First-principles data

formula; space group; case; experiment; functional; remark; result
Al4ZrGeS10; Amm2; +1% biaxial strain in the (100) plane; -; r²SCAN; -; "lattice parameter a 11.62 Å; b-axis lattice constant 4.822 Å; length of lattice vector c 11.96 Å; calculated density 2.936 g/cm³; ⟨dNN⟩ 2.374 Å; shortest Ge–neighbor distance in the first coordination shell 2.279 Å"
MoZrSi; Pnma, No. 62; +0.75% biaxial strain in the (001) plane; -; r²SCAN; -; "lattice parameter a 7.042 Å; b-axis lattice constant 3.551 Å; length of lattice vector c 8.182 Å; calculated density 6.989 g/cm³; ⟨dNN⟩ 2.610 Å; shortest Zr–neighbor distance in the first coordination shell 2.769 Å"
Ga4ZnMn5; P4/mmm, No. 123; +2.4% biaxial strain in the (001) plane; -; PBEsol; -; "lattice parameter a 2.742 Å; length of lattice vector c 17.20 Å; calculated density 7.947 g/cm³; ⟨dNN⟩ 2.588 Å; shortest Zn–neighbor distance in the first coordination shell 2.598 Å; maximum distance from Zn to its first-shell neighbors 2.742 Å"
ordered Fe3Sn0.5Si0.5; R-3m, No. 166; -; -; PBEsol; -; "lattice parameter a 4.038 Å; length of lattice vector c 19.91 Å; calculated density 8.541 g/cm³; ⟨dNN⟩ 2.360 Å"
ZnNbVO6; Cm; +1% uniaxial strain along [100]; -; HSE06; -; "lattice parameter a 9.637 Å; b-axis lattice constant 3.646 Å; length of lattice vector c 6.540 Å; calculated density 4.777 g/cm³; ⟨dNN⟩ 1.793 Å; shortest O–neighbor distance in the first coordination shell 1.606 Å"
NiTi; P31m; -2% uniaxial strain along [0001]; unstrained NiTi (high-temperature phase, Pm-3m): density 6.45 g/cm³ (Nitinol, near-equiatomic); PBEsol; -; "lattice parameter a 7.219 Å; length of lattice vector c 5.180 Å; calculated density 6.812 g/cm³; ⟨dNN⟩ 2.460 Å; shortest Ni–neighbor distance in the first coordination shell 2.415 Å; maximum distance from Ni to its first-shell neighbors 2.818 Å"
Sn5C4O; Immm, No. 71; -1.5% biaxial strain in the (001) plane; -; r²SCAN; -; "lattice parameter a 3.371 Å; b-axis lattice constant 4.636 Å; length of lattice vector c 17.40 Å; calculated density 8.034 g/cm³; ⟨dNN⟩ 2.318 Å; shortest C–neighbor distance in the first coordination shell 2.316 Å"
Fe6GdGe6; Cmcm, No. 63; -; -; PBE+U; -; "lattice parameter a 8.205 Å; b-axis lattice constant 17.75 Å; length of lattice vector c 5.124 Å"
Cr2Nb2CN2; Imm2, No. 44; -; -; r²SCAN; -; "lattice parameter a 4.242 Å; b-axis lattice constant 4.326 Å; length of lattice vector c 8.466 Å; calculated density 7.050 g/cm³; ⟨dNN⟩ 2.088 Å"
β-O; R-3m, No. 166; -; a = 3.307, c = 11.256 Å (β); r2SCAN+D3(BJ); doubtful; "lattice parameter a 5.227 Å; length of lattice vector c 4.132 Å; ⟨dNN⟩ 1.222 Å"
GaIn2Te2S; P4mm, No. 99; -; -; r2SCAN+D3(BJ); -; "lattice parameter a 3.694 Å; length of lattice vector c 12.53 Å; calculated density 5.697 g/cm³; ⟨dNN⟩ 2.833 Å; shortest Te–neighbor distance in the first coordination shell 2.835 Å; maximum distance from Te to its first-shell neighbors 3.041 Å"
C8H10ClN3O; P-1, No. 2; at 1 GPa; -; r2SCAN+D3(BJ); -; "lattice parameter a 6.863 Å; b-axis lattice constant 8.208 Å; length of lattice vector c 8.433 Å; calculated density 1.550 g/cm³; ⟨dNN⟩ 1.136 Å; shortest N–neighbor distance in the first coordination shell 1.021 Å"
Zn3Pt; I4/mmm, No. 139; -; -; r²SCAN; -; "lattice parameter a 3.740 Å; length of lattice vector c 7.970 Å; calculated density 11.65 g/cm³; ⟨dNN⟩ 2.645 Å"
AlGaIr4Mn2; P4/mmm, No. 123; -; -; PBEsol; -; "lattice parameter a 4.243 Å; length of lattice vector c 6.005 Å; calculated density 14.98 g/cm³; ⟨dNN⟩ 2.595 Å"
W2Ca6N6O; R-3, No. 148; at 3 GPa; -; r²SCAN; -; "lattice parameter a 7.302 Å; length of lattice vector c 15.40 Å; calculated density 4.961 g/cm³; ⟨dNN⟩ 2.099 Å; shortest W–neighbor distance in the first coordination shell 1.847 Å; maximum distance from W to its first-shell neighbors 1.847 Å"
Ti5Co4Ag; P4/mmm; +1.5% uniaxial strain along [110]; -; PBEsol; -; "lattice parameter a 2.912 Å; length of lattice vector c 15.88 Å; calculated density 7.191 g/cm³; ⟨dNN⟩ 2.550 Å; shortest Ag–neighbor distance in the first coordination shell 2.860 Å; maximum distance from Ag to its first-shell neighbors 2.912 Å"
V2S5; P21/m, No. 11; -; V2S5 (phase not stated): density 3 g/cm³ (288 to 298 K); r2SCAN+D3(BJ); -; "lattice parameter a 7.501 Å; b-axis lattice constant 4.464 Å; length of lattice vector c 8.379 Å; calculated density 3.106 g/cm³; ⟨dNN⟩ 2.151 Å; β angle of the conventional unit cell 91.94 °"
CrO; P42/mmc, No. 131; -0.8% biaxial strain in the (001) plane; -; PBEsol; -; "lattice parameter a 2.802 Å; length of lattice vector c 5.469 Å; calculated density 5.260 g/cm³; ⟨dNN⟩ 1.958 Å; shortest O–neighbor distance in the first coordination shell 1.958 Å; maximum distance from O to its first-shell neighbors 1.958 Å"
tetragonal TiSnO3; -; -; -; PBEsol; -; "lattice parameter a 3.795 Å; length of lattice vector c 4.487 Å; calculated density 5.513 g/cm³; ⟨dNN⟩ 1.953 Å; min. NN distance for Sn 2.357 Å"
H4MnAs3NS6; R3, No. 146; +0.75% biaxial strain in the (0001) plane; unstrained H4MnAs3NS6 (R3): a = 9.187, c = 10.854 Å (93 K, diffraction); HSE06; -; "lattice parameter a 9.351 Å; length of lattice vector c 11.30 Å; calculated density 2.852 g/cm³; ⟨dNN⟩ 1.845 Å; shortest As–neighbor distance in the first coordination shell 2.178 Å; maximum distance from As to its first-shell neighbors 2.321 Å"
TiCuNS; R-3m, No. 166; -; -; r²SCAN; -; "lattice parameter a 3.500 Å; length of lattice vector c 28.90 Å; calculated density 5.119 g/cm³; ⟨dNN⟩ 2.131 Å; shortest Ti–neighbor distance in the first coordination shell 1.979 Å; maximum distance from Ti to its first-shell neighbors 2.048 Å"
BiNbO4; Cmc21; +2% uniaxial strain along [100]; unstrained BiNbO4 (phase not stated): density 7.297 g/cm³ (from XRD lattice parameters); HSE06; -; "lattice parameter a 3.970 Å; b-axis lattice constant 15.03 Å; length of lattice vector c 5.608 Å; calculated density 7.261 g/cm³; ⟨dNN⟩ 2.001 Å; shortest Bi–neighbor distance in the first coordination shell 2.229 Å"
RuO4; C2/c, No. 15; +1% biaxial strain in the (001) plane; unstrained RuO4 (monoclinic, C2/c): density 3.29 g/cm³ (relative density); r2SCAN+D3(BJ); -; "lattice parameter a 9.235 Å; b-axis lattice constant 4.350 Å; length of lattice vector c 8.245 Å; calculated density 3.711 g/cm³; ⟨dNN⟩ 1.689 Å; shortest O–neighbor distance in the first coordination shell 1.688 Å"
ordered PtSe1.2Te0.8; P-3m1, No. 164; -; -; r2SCAN+rVV10; -; "lattice parameter a 3.871 Å; length of lattice vector c 25.79 Å; calculated density 9.720 g/cm³; ⟨dNN⟩ 2.591 Å"
VTaNb3N5; Cm, No. 8; -1% biaxial strain in the (001) plane; -; r²SCAN; -; "lattice parameter a 7.517 Å; b-axis lattice constant 2.891 Å; length of lattice vector c 9.925 Å; calculated density 9.370 g/cm³; ⟨dNN⟩ 2.158 Å; shortest Nb–neighbor distance in the first coordination shell 2.126 Å"
CdMg2GeS4; Cm, No. 8; +1% biaxial strain in the (001) plane; -; r2SCAN+rVV10; -; "lattice parameter a 5.369 Å; b-axis lattice constant 5.357 Å; length of lattice vector c 10.62 Å; calculated density 3.933 g/cm³; ⟨dNN⟩ 2.528 Å; shortest Ge–neighbor distance in the first coordination shell 2.459 Å"
LiGe2; R-3m, No. 166; +1% uniaxial strain along [0001]; -; r²SCAN; -; "lattice parameter a 3.921 Å; calculated density 4.231 g/cm³; ⟨dNN⟩ 2.567 Å; strain averaged over the two transverse directions -0.044 %"
CuAu-type InCuS2; -; -; "a = 3.932, c = 5.498 Å (single crystal, single-crystal X-ray diffraction); InCuS2 (roquesite, I-42d): density 4.78 g/cm³ (calculated from cell, X-ray cell)"; HSE06; -; "lattice parameter a 3.944 Å; length of lattice vector c 5.516 Å; calculated density 4.694 g/cm³; ⟨dNN⟩ 2.374 Å; shortest S–neighbor distance in the first coordination shell 2.340 Å; maximum distance from S to its first-shell neighbors 2.477 Å"
Hf3SSe3Te2; Cm, No. 8; -0.8% biaxial strain in the (100) plane; -; r2SCAN+D3(BJ); -; "lattice parameter a 14.34 Å; b-axis lattice constant 3.775 Å; length of lattice vector c 9.239 Å; calculated density 7.374 g/cm³; ⟨dNN⟩ 2.659 Å; shortest S–neighbor distance in the first coordination shell 2.524 Å"
Ni2CoFe4; Fmm2, No. 42; +1% biaxial strain in the (001) plane; -; PBEsol; -; "lattice parameter a 2.867 Å; b-axis lattice constant 3.959 Å; length of lattice vector c 27.15 Å; calculated density 8.615 g/cm³; ⟨dNN⟩ 2.402 Å; shortest Co–neighbor distance in the first coordination shell 2.414 Å"
Sn5S7; P-3m1, No. 164; +1.6% biaxial strain in the (0001) plane; -; r2SCAN+rVV10; -; "lattice parameter a 3.933 Å; length of lattice vector c 21.05 Å; calculated density 4.816 g/cm³; ⟨dNN⟩ 2.672 Å; shortest Sn–neighbor distance in the first coordination shell 2.621 Å; maximum distance from Sn to its first-shell neighbors 2.959 Å"
Nb2PbO6; Pmma, No. 51; -; Nb2PbO6 (phase not stated): density 6.6 g/cm³ (298 K); r²SCAN; -; "lattice parameter a 10.37 Å; b-axis lattice constant 3.880 Å; length of lattice vector c 6.392 Å; calculated density 6.316 g/cm³; ⟨dNN⟩ 2.027 Å"